Simulation summary

Formula & Symmetry & Case & measured & Method & Remark & Result \\
\hline
barium indium oxide (Ba$_2$In$_2$O$_5$) & C2/c, #15 & zinc substitutional on indium, 1 in every 8 substituted & Ba2In2O5 (Ima2): optical gap 2.94 eV (at an unstated temperature, by diffuse reflectance spectroscopy, on a polycrystal) & DFT-HSE06 & doubtful & computed widest gap near the Fermi level 1.722 eV \\
ordered In$_{0.5}$Ga$_{0.375}$Al$_{0.125}$P & Cm, #8 & neutral vacant gallium site (site 1 of 2), 32-atom simulation cell, with respect to the elemental phases & - & MACE-MPA-0 (machine-learned potential) & - & formation energy 3.0 eV \\
Sc5SbSe5 & - & (100) film, about 12 Å thick (on the ordered crystal's own axes) & - & optB88-vdW & - & density of states within about 0.2 eV of the Fermi level 0.508 states/eV per atom \\
altaite (lead(II) telluride) & - & zinc substitutional on lead, 1 in every 16 substituted & - & MACE-MPA-0 (machine-learned potential) & - & substitution energy 0.6 eV \\
Hf$_2$PtNiSi$_2$ & R3m, #160 & silver substitutional on platinum, 1 in every 4 substituted & - & DFT-PBEsol & - & substitution energy 3.2 eV \\
RhCoP & P4/nmm, #129 & (101)-oriented surface, 9.0 Å thick & - & DFT-HSE06 & doubtful & work function 4.4 eV \\
YIrSn & Pnma, #62 & (001)-oriented surface, 4.0 Å thick & - & DFT-HSE06 & doubtful: it includes the strain energy of another functional's geometry & surface energy 1.2 J/m2 \\
Sr$_2$MgSn & Fm-3m, #225 & (110)-oriented surface, 11.3 Å thick & - & DFT-r2SCAN & - & mean distance to the nearest neighbour 3.443 Å; distance between the film's outermost nuclei 9.090 Å; shortest distance between two atoms 3.408 Å \\
NbW$_4$Mo & C2/m, #12 & - & - & r2SCAN+SOC & - & formation energy 0.0 eV/atom \\
Mn$_3$FeSi$_4$ & R3, #146 & neutral iron-on-silicon antisite (next to 1 Fe, 6 Mn and 6 Si), 32-atom simulation cell, with respect to the elemental phases & - & DFT-r2SCAN & - & formation energy 1.4 eV \\
CaH2 & Fm-3m & - & - & DFT-HSE06 & - & median energy of the optical transitions 7.987 eV \\
IrPdCuGa & F-43m & (110) surface, 8.4 Å film & - & HISS & - & density of states within about 0.2 eV of the Fermi level 0.290 states/eV per atom \\
TiNb$_2$Mo$_3$ & Cmm2, #35 & (010)-oriented surface, 11.3 Å thick & - & PET-MAD-S 1.6 (machine-learned potential) & - & surface energy 2.5 J/m2 \\
HfMoAs & P-62m, #189 & (10-10)-oriented surface, 6.1 Å thick & - & DFT-r2SCAN & - & mean distance to the nearest neighbour 2.612 Å; distance between the film's outermost nuclei 4.472 Å; shortest distance between two atoms 2.472 Å \\
WRh$_2$Al & P4/mmm, #123 & - & - & PET-MAD-S 1.6 (machine-learned potential) & - & shear modulus (Hill average) 118.3 GPa; Young's modulus (Hill average) 300.0 GPa; elastic constant C11 416.0 GPa; elastic constant C12 93.34 GPa; elastic constant C13 154.6 GPa; elastic constant C33 302.4 GPa \\
ordered ScGa$_2$Al$_{0.5}$In$_{0.5}$O$_6$ & C2, #5 & - & - & MACE-MPA-0 (machine-learned potential) & - & shear modulus (Hill average) 68.41 GPa; Young's modulus (Hill average) 178.0 GPa; highest zone-centre vibration of the computed cell 699.1 cm⁻¹; energy of mixing from ScGa2AlO6 and ScGa2InO6 in the C2/c structure 14.72 meV/atom; Poisson's ratio (Hill average) 0.301; longitudinal speed of sound in a polycrystal 6.953 km/s \\
GaTaO4 & Pna21 & (010) surface, 9.3 Å film & - & DFT-PBEsol & - & ionization energy 8.0 eV \\
ScFe6Ga6 & C2/m & Si substituting for Ga (site 2 of 3), 1 in 12 & - & DFT-r2SCAN & - & density of states within about 0.4 eV of the Fermi level 0.465 states/eV per atom; spin polarisation near the Fermi level 0.60 %; net spin moment of the cell 26.62 μB; largest spin moment on one atom 2.479 μB \\
Sb2SeTe2 & Pnma & neutral Sb-on-Se antisite, 40-atom cell, from the pure elements & - & DFT (LDA) & doubtful: it includes the strain energy of another functional's geometry & formation energy 1.3 eV \\
KCeSe$_4$ & P4/nbm, #125 & (100)-oriented surface, 12.5 Å thick & - & EV93 & - & net magnetic moment 0.2 μB/atom \\
PdAu$_2$Sn$_2$Sb$_2$ & C2/m, #12 & (110)-oriented surface, 11.9 Å thick & - & MVS & - & density of states within about 0.2 eV of the Fermi level 0.349 states/eV per atom \\
Pt$_5$Ge$_2$ & C2/c, #15 & (001)-oriented surface, 11.1 Å thick & - & DFT-HSE06 & - & computed band gap 0.0 eV \\
Ag$_4$Al$_3$ & - & (100) film, t$_{film}$ ≈ 11 Å, surface ∥ parent {211}_cubic, outermost Ag → Li & - & DFT-r2SCAN & - & density of states within about 0.2 eV of the Fermi level 0.295 states/eV per atom \\
ordered Hf$_{0.5}$Ti$_{0.5}$GeO$_4$ & Pmmm, #47 & - & - & DFT-HSE06 & - & lattice constant a 2.969 Å; lattice constant b 6.442 Å; lattice constant c 6.525 Å \\
ilmenite-type zinc tin trioxide & R-3, #148 & tungsten substitutional on zinc, 1 in every 8 substituted & - & DFT-r2SCAN & - & net spin moment of the cell 2 μB \\
La$_5$Cu$_2$Bi & I4/mcm, #140 & antimony substitutional on bismuth, 1 in every 4 substituted & - & DFT-r2SCAN & - & lattice constant a 8.410 Å; lattice constant c 13.51 Å; mean distance from the doped site to its 10 nearest neighbours 3.468 Å; change in volume per atom -0.523 % \\
Ta$_3$CN$_2$ & P-6m2, #187 & silicon substitutional on carbon, Si doping level: 25% & - & DFT-HSE06 & - & density of states within about 0.4 eV of the Fermi level 0.250 states/eV per atom \\
NiFe & R3m & Pt substituting for Ni (site 3 of 4), 25% Pt & - & DFT (LDA) & - & density of states within about 0.4 eV of the Fermi level 1.253 states/eV per atom; spin polarisation near the Fermi level -39.41 %; net spin moment of the cell 12.43 μB; largest spin moment on one atom 2.617 μB \\
L12 VCo$_3$ & - & molybdenum substitutional on vanadium, 1 in every 8 substituted & - & optB88-vdW & - & density of states within about 0.4 eV of the Fermi level 0.975 states/eV per atom \\
W$_2$Mo$_3$AlN$_6$ & P3m1, #156 & neutral tungsten-on-aluminum antisite, 48-atom simulation cell, with respect to the elemental phases & - & DFT-PBEsol & - & formation energy 2.4 eV \\
Hf4SiP & P4/mcc & (101) surface, 8.1 Å film & - & DFT-HSE06 & doubtful: it includes the strain energy of another functional's geometry & surface energy 2.2 J/m2 \\
Zr$_4$PtGa$_3$ & P4/mmm, #123 & - & - & DFT-HSE06 & - & density of states within about 0.4 eV of the Fermi level 0.531 states/eV per atom \\